Computed values

Compound; Space group; Case; Method; Remark; Computed band gap [eV]; experiment
H4NF; No. 186; [1-100], [0001] shear strain component = +4.5%; vdW-DF-cx; -; 6.36; -
Al2PAs; P3m1; +2% biaxial strain in the (0001) plane; WC; -; 1.50; -
Hf2GeSiO8; I-4; -; GGA-PBEsol; -; 4.52; -
Sr2TiMnO6; No. 123; uniaxially strained by -1.2% along [110]; GGA-PBEsol; not the ground state; 0.00; -
Mn2NiAuSb2; R3m; -; DFT-LDA; -; 0.00; -
Mg3P2; P-3m1; -; HSE; -; 1.89; Mg3P2 (Ia-3): band gap 1.6 eV (approximate value)
Mg3In2GeO8; No. 8; using the Cd3In2GeO8 cell parameters; HSE06@PBE; -; 2.69; -
Al4B4N4As3P; No. 187; biaxial ε∥ = +1.5%, (0001) plane; PBE+D3(BJ); -; 0.00; -
Mg2Zn3Se2Te3; R3m; -; PBEsol+U; -; 0.73; -
NaLiBi2O6; No. 146; -; WC; -; 0.88; -
CdZn5S3Se3; No. 156; -; optB88-vdW; -; 1.03; -
1T-tungsten disulfide; No. 164; at 1 GPa; rev-vdW-DF2; -; 0.00; WS2 (P63/mmc) at ambient pressure: band gap 1.35 eV (indirect)
In3Na5O4; No. 25; uniaxially strained by +0.5% along [010]; GGA-PBE; -; 0.00; -
CeCuSiH; No. 164; -; GGA-PBE; -; 0.00; -
KInSn; No. 216; -; GGA-PBEsol; -; 0.00; -
HfTiSe4; -; 2D sheet, strained +1.5% along both in-plane axes; GGA-PBE; doubtful: the gap is so narrow that the bands may be crossed or inverted; 0.08; -
MgSiN2; P3m1; on the lattice of MgGeN2; GGA-PBE; -; 0.91; unstrained MgSiN2 (Pna21): band gap 5.6 eV (X-ray emission and absorption)
Zn4HfSnO8; P2/m; on the lattice of Cd4HfSnO8; r²SCAN; -; 1.80; -
Sn4SSe2Te; Pm; on the lattice of Ge4SSe2Te; HSE; -; 0.00; -
SnSi3Ge4; P3m1; +3% shear strain between [0001] and [1-100]; optB88-vdW; -; 0.00; -
In3PSb2; No. 119; biaxial ε∥ = +1%, (001) plane; rSCAN; -; 0.00; -
YAlN2; No. 6; -; GGA-PBE; -; 1.04; -
cubic barium titanate; -; -; PBE0; -; 3.93; band gap 3.41 eV (thermal gap from high-temperature equilibrium conductivity (above 600 C), conductivity minimum vs PO2)
YRu2P2; I4/mmm; +2% uniaxial strain along [001]; GGA-PBEsol; -; 0.00; -
HfTiNb2N4; No. 10; uniaxially strained by +1% along [010]; GGA-PBEsol; -; 0.00; -
defect chalcopyrite zinc thiogallate; -; -; HSE06@PBE; -; 3.52; -
magnesium silicon arsenide; No. 33; -; HSE06@PBE; -; 2.04; MgSiAs2 (I-42d): optical gap 1.83 eV (at an unstated temperature)
Mo2SeTe3; No. 156; under biaxial strain of +2.4% in the (0001) plane, other dimensions fixed; GW (G0W0@PBEsol); -; 0.70; -
scandium tantalate; No. 15; -; LAK; -; 4.41; -
Cu2BrI; No. 26; using the Cu2ClI cell parameters; MS2; -; 1.15; -
tungsten mononitride; No. 194; -; optB88-vdW; -; 0.00; -
WIr3O8; No. 12; under biaxial strain of +1.5% in the (100) plane, other dimensions fixed; GGA-PBE; -; 0.00; -